When Li$_3$Ni$_2$Ge$_3$ [Pn$\bar{3}$m] is calculated with PBE, the largest spin moment on one atom is 0.000 μB.
We ran r2SCAN on Sr$_2$RuPbO$_6$ [I4/m] and found that its largest spin moment on one atom is 1.459 μB.
When Mn$_3$Sn$_3$GeO$_8$ [P1] is calculated with PBE+U, the largest spin moment on one atom is 4.570 μB.
We ran PW91 on MnRh2O4 [Fd-3m] and found that its largest spin moment on one atom is 4.293 μB.
We ran HSE06 on a 2D sheet of CoBr$_2$ and found that its largest spin moment on one atom is 2.621 μB.
We ran PBE on the yttrium manganese oxide YMn₂O₄ [No. 15] (remark: not the ground state) and found that its largest spin moment on one atom is 3.844 μB.
When Li$_2$VCrO$_4$ [C2/m] ([001] axis strained by +3%, remaining dimensions unchanged) is calculated with PBE, the largest spin moment on one atom is 2.650 μB, the energy relative to the unstrained cell is 5.277 meV/atom and the uniaxial stress, positive in tension is 6.801 GPa.
When Cr2Mn2O7 [Fdd2] is calculated with PBE+U, the largest spin moment on one atom is 4.100 μB.
We ran PBEsol on MnSe [P6$_3$/mmc] and found that its largest spin moment on one atom is 3.731 μB.
When Lu$_3$Fe$_6$Ni$_2$Al [P6$_3$/mmc] is calculated with PBE, the largest spin moment on one atom is 2.010 μB.
We ran PBE on Ni$_3$TeO$_6$ [R3] (AFM, alternating (10$\bar{1}$0) planes) and found that its largest spin moment on one atom is 1.682 μB. Measurements on Ni3TeO6 (R3) find an ordered moment of 1.93 μB (for Ni, taken as equal on the three Ni sites, at 1.5 K, by neutron diffraction, on a powder).
When MgCoTi₂O₆ [R3] (+2.4% uniaxial deformation along [11̄00]) is calculated with RPBE, the largest spin moment on one atom is 2.584 μB.
We ran PBEsol on KTiHf$_2$O$_6$ [Amm2] and found that its largest spin moment on one atom is 0.870 μB.
When RuMoWTiO8 [Pm] is calculated with PBEsol (remark: doubtful), the largest spin moment on one atom is 0.251 μB.
We ran PBE+U on EuPd$_4$C$_4$ [P4$_2$/nmc] and found that its largest spin moment on one atom is 6.680 μB.
When Mg$_{14}$CuCoO$_{16}$ [P4/mmm] ((001) plane strained biaxially by -1.5%) is calculated with PBEsol, the largest spin moment on one atom is 2.356 μB, the energy relative to the unstrained cell is 4.834 meV/atom and the mean in-plane stress, positive in tension is -5.133 GPa.
We ran PBE0 on CaMgMnO4 [Fmm2] and found that its largest spin moment on one atom is 2.805 μB.
We ran r2SCAN+rVV10 on TaMo3S5Se3 [P3m1] (+3% biaxial strain in the (0001) plane, other dimensions held) (remark: doubtful: the run may have ended in a false, metastable or unconverged electronic or spin state) and found that its largest spin moment on one atom is 0.005 μB.
When Co$_2$PtO$_4$ [Imma] is calculated with HSE03 (remark: not the ground state), the largest spin moment on one atom is 2.607 μB.
We ran PBEsol on VWO$_5$ [Pmn2$_1$] (ferromagnetic order) and found that its largest spin moment on one atom is 0.664 μB.
We ran PBE on TiMnO$_4$ [Cmmm] and found that its largest spin moment on one atom is 2.677 μB.
We ran PBE on MnAg$_2$Sn [Fm$\bar{3}$m] and found that its largest spin moment on one atom is 4.039 μB.
We ran r2SCAN+rVV10 on La$_2$NiSnO$_6$ [P2$_1$/c] (ferromagnetic order) and found that its largest spin moment on one atom is 1.653 μB.
When NaIn$_2$CrF$_6$ [Fm$\bar{3}$m] is calculated with PBE+U, the largest spin moment on one atom is 2.910 μB.
We ran r2SCAN on CsNiRhF6 [Imma] and found that its largest spin moment on one atom is 1.750 μB.
We ran PBE on Co$_9$Zn$_7$Sb$_2$As$_6$ [Fm$\bar{3}$m] and found that its largest spin moment on one atom is 1.750 μB.
We ran PBEsol on CuCrS$_2$ [R3m] ((0001) plane strained biaxially by +1%) and found that its largest spin moment on one atom is 2.831 μB, its energy relative to the unstrained cell is 1.408 meV/atom and its mean in-plane stress, positive in tension is 1.581 GPa. As measured, unstrained CuCrS2 (R3m) has an ordered moment of 2.37 μB (for Cr, by neutron diffraction).
We ran PBE on Cr$_2$RuBC [Pnnm] and found that its largest spin moment on one atom is 0.000 μB.
We ran PBEsol+U on rhombohedral BiFeO3 [R3c] (at 4 GPa) and found that its largest spin moment on one atom is 4.266 μB. Measurements on BiFeO3 (R3c) find an ordered moment of 3.9 μB (for Fe, give or take 0.2, including the spin that spreads onto neighbouring oxygen, at 5 K, by inelastic neutron scattering, on a single crystal).
When Ca$_2$HfCrO$_6$ [Pm] is calculated with r2SCAN, the largest spin moment on one atom is 1.980 μB.
When CrNiSiO$_5$ [C2/c] is calculated with PBE+U, the largest spin moment on one atom is 2.230 μB.
We ran PBE on perovskite YCrO$_3$ (AFM, alternating (010) planes) and found that its largest spin moment on one atom is 2.327 μB and its energy relative to the ferromagnetic start is -11.76 meV per Cr atom. As measured, YCrO3 (Pnma) has an ordered moment of 2.45 μB (for Cr, at 12 K, by neutron diffraction, on a powder).